| formula | space group | case | measured | method | remark | result |
|---|---|---|---|---|---|---|
| tetragonal yttrium orthotantalate | I-4m2 | in the ScTaO4 lattice | - | GGA-PBEsol | - | minimum optical phonon frequency ω_min at the Γ point (imaginary modes negative) -56.61 cm^-1; one-third of the trace of the high-frequency dielectric tensor 4.566; mean long-wavelength refractive index 2.137; birefringence (ne − no) -0.117 |
| orthorhombic Cu4CoIrMoW | Amm2 | +1% biaxial strain parallel to (001), zero out-of-plane strain | - | GGA-PBEsol | - | average DOS within approximately ±0.2 eV of the Fermi level 0.969 states/eV per atom; strain energy Es 3.938 meV/atom; average of the two in-plane principal stresses (tension taken as positive) 5.054 GPa |
| orthorhombic AlB3N2As2 | Pmm2 | - | - | r2SCAN meta-GGA | - | conduction-band effective mass 0.47 m_e |
| TiPtS4 | P2/m | - | - | r2SCAN+rVV10 | - | cell volume per atom 19.3 Å^3/atom |
| hexagonal AlInO3 | P6_3/mmc | (10-10) biaxial strain, ε = +2% | - | DFT-LDA | doubtful | hole eff. mass (directional harmonic avg.) 1.528 m_e |
| BiF3 | Fm-3m | - | volume 12.09 Å³/atom (295 K, diffraction) | DFT-LDA | - | cell volume per atom 11.3 Å^3/atom |
| cubic cobalt ferrite | Fd-3m | - | - | PET-OMat-S (machine-learned potential) | - | cell volume per atom 11.2 Å^3/atom |
| rhombohedral ordered In1.5Al0.5O3 | R3 | (0001) biaxial strain, ε = -3.6% | - | HSE06@PBE | - | calculated E_gap 3.58 eV |
| trigonal Sn2S2SeTe | P3m1 | - | - | PBE+D3(BJ) | - | cell parameter a 3.800 angstrom; c-axis lattice parameter 12.04 angstrom; density 5.604 g/cc; average nearest-neighbor distance 2.692 angstrom; minimum first-shell coordination distance d_min of S 2.622 angstrom; distance from S to its farthest first-shell neighbor 2.624 angstrom |
| cubic caesium lead fluoride | - | - | - | GGA-PBE | - | calculated E_gap 2.59 eV |
| monoclinic sodium orthothioborate | C2/c | applied [001]–[010] shear of +1.5% | - | SevenNet-0 (machine-learned potential) | - | strain energy Es 0.108 meV/atom; shear stress component 0.108 GPa |
| monoclinic HfSi2Ge3 | Cm | - | - | HSEsol | - | calculated E_gap 0.00 eV |
| tetragonal AuAgO | P4/mmm | - | - | SevenNet-0 (machine-learned potential) | without LO-TO splitting | top zone-centre optical mode 440 cm^-1 |
| monoclinic MoNbS2Se2 | Pm | - | - | GFN1-xTB (tight binding) | - | cell volume per atom 17.6 Å^3/atom |
| rhombohedral ZnHgSeTe | R3m | (0001) biaxial strain, ε = -1.2% | - | Stillinger-Weber (force field) | - | strain energy Es 2.205 meV/atom; average of the two in-plane principal stresses (tension taken as positive) -1.057 GPa |
| tetragonal ordered Hf0.75Zr0.25S2 | P-4m2 | - | - | TPSS | - | hole eff. mass (directional harmonic avg.) 0.400 m_e |
| orthorhombic Ni3CoSi8 | Cmmm | - | - | GFN1-xTB (tight binding) | - | cell volume per atom 14.5 Å^3/atom |
| Ta2NbGe3Si3 | C2 | +1.5% uniaxial strain along [100], other dimensions held | - | PET-OMat-S (machine-learned potential) | - | strain energy Es 3.074 meV/atom; σ (uniaxial, tension positive) 4.120 GPa |
| Sn2S3Se | Cm | +2.4% biaxial strain in the (100) plane | - | PBE+D3(BJ) | - | calculated E_gap 0.62 eV |
| rhombohedral Mo3Ti | R-3m | - | - | MACE-MPA-0 (machine-learned potential) | without LO-TO splitting | top zone-centre optical mode 260 cm^-1 |
| trigonal GaInSeTe | P3m1 | - | - | GGA-PBEsol | - | E_form -0.22 eV per atom |
| rhombohedral ordered GaTe0.5Se0.5 | R3m | +1.5% axial strain in the [1-100] direction | GaTe0.5Se0.5 (alloy, monoclinic, C2/m): band gap 1.8 eV (nanostructure, photoluminescence) | DFT-LDA | - | calculated E_gap 0.18 eV |
| monoclinic GaInO3 | C2/m | - | GaInO3 (P63/mmc): volume 11.42 Å³/atom (diffraction) | MACE-MPA-0 (machine-learned potential) | - | cell volume per atom 12.0 Å^3/atom |
| anti-NiAs-type niobium(III) nitride | - | atoms initially in the NiAs-type arrangement | - | WC | doubtful: it includes the strain energy of another functional's geometry | total energy with respect to the P63/mmc structure 131.3 meV/atom |
| cubic cadmium(II) telluride | - | - | shear modulus 13.9 GPa (polycrystal), Young's modulus 36.5 GPa, Poisson's ratio 0.41 (zincblende), longitudinal speed of sound 3.4 km/s (zincblende, 300 K) | GGA-PBE | - | Hill-averaged shear modulus GH 13.40 GPa; Young's modulus (Voigt–Reuss–Hill average) 35.67 GPa; energy relative to wurtzite -4.25 meV/atom; Voigt-Reuss-Hill Poisson ratio ν_VRH 0.331; polycrystalline longitudinal sound velocity 3.105 km/s |
| tetragonal TlLuTe2 | I4/mcm | - | - | GGA-PBEsol | - | cell volume per atom 32.4 Å^3/atom |
| tetragonal PdCoGe | P4/nmm | - | - | AM05 | - | average DOS within approximately ±0.2 eV of the Fermi level 0.982 states/eV per atom; spin polarization ratio near the Fermi energy -52.01 %; maximum site-projected spin moment 0.443 Bohr magnetons |
| rhombohedral AlGaO3 | R32 | (0001) biaxial strain, ε = +1% | - | GGA-PBEsol | - | strain energy Es 2.639 meV/atom; average of the two in-plane principal stresses (tension taken as positive) 4.911 GPa |
| orthorhombic strontium carbonate | Pnma | - | - | GGA-PBE | - | calculated Eg (direct) 4.643 eV |
| rhombohedral BiSbSe3 | R3m | - | - | r2SCAN+D4 | without LO-TO splitting | top zone-centre optical mode 198 cm^-1 |
| orthorhombic ordered Sn0.5Si0.5O2 | Pmmm | - | - | rigid-ion Morse (force field) | - | cell volume per atom 10.2 Å^3/atom |
| hexagonal ZnK6Te4 | P6_3mc | (0001) biaxial strain, ε = -1% | - | HSE06@PBE | - | calculated E_gap 2.36 eV |